Computed values

antifluorite lithium telluride was studied in optB88-vdW, where its mean atomic volume equals 23.0 A^3/atom. Measurements on it find a volume of 22.93 Å³/atom (diffraction).
An ultrathin sheet of ordered GeSe0.5Te0.5 (uniaxially strained by +3% along a shortest lattice vector) was studied in PET-MAD-S 1.6 (machine-learned potential) (remark: doubtful: it relaxed to a cell whose proportions differ from the given one's by over 8%), where its energy relative to the unstrained structure equals 4.095 meV atom⁻¹ and its uniaxial stress (tension positive) equals 0.847 N/m.
HgIn4P4S (R3m) was studied in PET-OMat-S (machine-learned potential) (remark: without LO-TO splitting), where its highest phonon wavenumber at q = 0 (without LO–TO splitting) equals 318 cm-1.
Within r2SCAN, Fe3CrNb2 (P63/mmc) (+2.4% [0001] uniaxial strain) (remark: doubtful) is found to have a N(E) within ~0.4 eV of EF of 0.969 states/eV per atom, an electron spin polarization in an energy window around EF of -0.32 %, a largest local magnetic moment (spin contribution) of 2.502 Bohr magnetons, an energy relative to the unstrained structure of 5.794 meV atom⁻¹ and a uniaxial stress σ (positive in tension) of 5.464 GPa.
Within PBEsol, Ag10Te4SeS (C2) (at 3 GPa) is found to have a mean atomic volume of 22.7 A^3/atom.
Within sX-LDA, Ta3Hf (Fm-3m) is found to have a mean atomic volume of 17.8 A^3/atom.
Within PBEsol+D3(BJ), GaIn2Se2S (P3m1) (remark: doubtful: it includes the strain energy of another functional's geometry) is found to have a ΔHf of -0.52 eV per atom.
GaRhCr (P3m1) was studied in r2SCAN, where its N(E) within ~0.2 eV of EF equals 0.605 states/eV per atom, its electron spin polarization in an energy window around EF equals 61.88 %, its Hill shear modulus equals 65.18 GPa, its Young's modulus (Voigt–Reuss–Hill average) equals 172.2 GPa, its single-crystal elastic constant C11 equals 276.0 GPa and its single-crystal elastic constant C12 equals 137.5 GPa.